First-principles data

With DFT (LDA), we obtain for rock-salt YbSe a mean atomic volume of 22.5 Å3/atom. When YbSe (Fm-3m) is measured, the volume is 22.67 Å³/atom (diffraction).
With vdW-DF2, we obtain for GaGe2SbTe5 (P3m1) (remark: doubtful: it includes the strain energy of another functional's geometry) a formation energy of 0.01 eV per atom.
With DFT (PBE), we obtain for Ni$_{4}$ZrSrP$_{4}$ (C2/m) (at 6 GPa) a theoretical bandgap energy of 0.00 eV.
Calculations on a two-dimensional crystal of Bi$_{4}$O$_{3}$Te$_{3}$ with DFT (PBE) yield an electron affinity (EA) of 4.65 eV.
Calculations on PbSi2Ge3 (I-4m2) (Imm2 order) with DFT (PBE) yield a mean atomic volume of 25.3 Å3/atom.
Calculations on MgTe$_{3}$ (P$\bar{4}$2$_{1}$m) with DFT (PBE) yield a harmonic mean of the directional hole effective masses of 0.359 m_0, a shear modulus (VRH average) of 8.07 GPa, an E$_{VRH}$ of 20.53 GPa, an elastic constant C$_{11}$ of 57.19 GPa and an elastic constant C$_{12}$ of 26.63 GPa.
Calculations on Co (Fm$\bar{3}$m) with CHGNet 0.3.0 (machine-learned potential) yield a shear modulus (VRH average) of 45.80 GPa, an E$_{VRH}$ of 122.0 GPa, an elastic constant C$_{11}$ of 146.2 GPa, an elastic constant C$_{12}$ of 108.3 GPa, an elastic constant C$_{44}$ of 81.52 GPa and a ν$_{VRH}$ of 0.332. In experiments on Co (Fm-3m), the Young's modulus is 199.7 GPa (β (fcc), 298 K), the C11 is 225 GPa (298 K), the C12 is 160 GPa (298 K), the C44 is 92 GPa (298 K) and the Poisson's ratio is 0.337 (β (fcc), 298 K). In experiments on Co (ε, hexagonal, P63/mmc), the shear modulus is 76 GPa.
With DFT (r2SCAN), we obtain for HfNbO4 (R-3m) (+3.6% [0001] uniaxial strain) a mean strain normal to the load axis of -1.317 %.
Calculations on LiAg (P3m1) (+1% uniaxial strain along [11-20]) with WC yield a mean atomic volume of 16.9 Å3/atom. Experimentally, unstrained LiAg (Pm-3m) has a volume of 15.90 Å³/atom (diffraction).
With DFT (PBE), we obtain for thortveitite-type In$_{2}$Ge$_{2}$O$_{7}$ an electron effective mass m* of 0.22 m_0.
With MACE-MPA-0 (machine-learned potential), we obtain for HgSiN2 (P3m1) (+2.4% biaxial strain in the (11-20) plane) a strain energy E$_{s}$ of 14.84 meV/atom and an average in-plane normal stress (+ tensile, − compressive) of 7.743 GPa.
With DFT (r2SCAN), we obtain for Pt2LiZn (P4/mmm) a mean atomic volume of 13.3 Å3/atom.